DFT results

According to PET-OMat-S (machine-learned potential), thallium lead iodide in I4/mcm has an atomic volume of 47.5 Å3/atom. In the lab, TlPbI3 (Cmcm) shows a volume of 40.81 Å³/atom (diffraction). At the r2SCAN meta-GGA level, Sr4SSe3 in Pmmm (remark: doubtful) shows a me* of 0.40 m_0. According to r2SCAN meta-GGA, Sn2Si3 in Imm2 has a lattice constant a of 4.136 Å, a b-axis length of 4.167 Å, a lattice constant c of 29.67 Å, a ρ of 4.179 g/cm^3, an avg. NN distance rNN of 2.504 Å and a mean interatomic distance between silicon and its 4 nearest neighbouring atoms of 2.507 Å. According to GFN1-xTB (tight binding), GeSi2 in I4_1/amd (+2% axial strain in the [100] direction) has a ΔE vs. the undeformed cell of 3.017 meV per atom and an applied uniaxial stress (σ > 0 for tension) of 2.065 GPa. According to HISS, Zn6HgSe3Te4 in R3m has a me* of 0.13 m_0. At the r2SCAN meta-GGA level, elemental silver in Fm-3m (-0.8% axial strain in the [111] direction) shows a phonon-limited basal-plane resistivity at room temperature of 1.767 uOhm cm, a phonon resistivity ρph parallel to c at room temperature of 1.733 uOhm cm, an electron-phonon coupling strength λ of 0.140 and a mean free path le of conduction electrons at room temperature of 49.97 nm. In the lab, unstrained Ag (Fm-3m) shows a resistivity of 1.6 μΩ cm (300 K) and an electron–phonon coupling constant of 0.1 (point-contact (transport-like) lambda, free-electron model, point-contact spectroscopy). At the GGA-PBEsol level, LaMnSi in P4/nmm (same cell size and shape as LaMnGe) shows a magnetic moment of 0.58 μB per atom. As measured, unstrained LaMnSi (PbFCl type, P4/nmm) has a saturation moment per atom of 0.08 μB. At the HSE06 hybrid DFT level, SbNbO4 in Cmc21 shows a longest Sb–neighbour distance in the first coordination sphere of 2.184 Å. At the GGA-PBEsol level, Al4BN5 in R3m shows a hole effective mass (harmonic mean over directions) of 0.757 m_0. According to GGA-PBEsol, Cs2K2Mg4SbAs3 in I4mm (biaxially strained by +1.5% in the (001) plane) has a computed electronic band gap of 0.99 eV. At the DFT-LDA level, LiSr2NTe in P4/mmm shows an atomic volume of 22.4 Å3/atom. At the PET-MAD-S 1.6 (machine-learned potential) level, PbSn4Te5 in C2/m shows a bulk elastic modulus of 38 GPa. At the r²SCAN+rVV10 level, MgZn2Se2Te in Imm2 shows a formation energy from the elements of -0.88 eV/atom. According to mBEEF, BaCoF6 in R-3m has a magnetic moment of 0.62 μB per atom. At the MS1 level, CaNi2Ga in R-3m shows a formation energy from the elements of -0.36 eV/atom. At the DFT-LDA level, CaMg5As4 in P-3m1 (-4.5% biaxial (10-10) strain at constant perpendicular cell length) shows a ΔE vs. the undeformed cell of 40.49 meV per atom and a mean biaxial stress (tension positive) of -7.467 GPa.